DFT results

We ran mTASK on PbNb₂O₂F₈ (space group P1̄, no. 2) and found that its computed minimum direct band gap is 5.395 eV. When CsGaTe2 (space group Ama2) (+2.25% shear strain between [100] and [001]) is calculated with TASK, the computed band gap is 2.48 eV. When Hf₄SnC₃ (space group P6₃/mmc, no. 194) is calculated with TPSS, the formation energy per atom is -1.03 eV/atom. We ran r2SCAN+D3(BJ) on C₁₂H₈N₄O₂ (space group C2/m, no. 12) and found that its atomic volume is 9.4 Å³ per atom. As measured, it has a volume of 9.90 Å³/atom (173 K, diffraction). We ran r2SCAN meta-GGA on CoNi₃ (space group I4/mmm, no. 139) and found that its electronic DOS in a window of about ±0.2 eV centered on the Fermi energy is 0.996 states/eV per atom, its spin polarisation near the Fermi level is -71.66 % and its largest local spin magnetic moment μ_spin is 1.951 μ_B. Measurements on CoNi3 (alloy, Fm-3m) find an ordered moment of 1.9 μB (for Co, neutron diffuse scattering). We ran MGGAC on Y₇Ir₂Te₂ (space group Imm2, no. 44) and found that its electronic DOS in a window of about ±0.4 eV centered on the Fermi energy is 0.677 states/eV per atom. When As₄Te₅ (space group P2₁/m, no. 11) (P = 2 GPa) is calculated with B3LYP, the computed minimum direct band gap is 1.599 eV. We ran DFT (PBEsol) on Ta3Nb4Fe (space group P4/mmm) (spins alternating (001) planes) and found that its net spin moment is 0.00 μB/atom.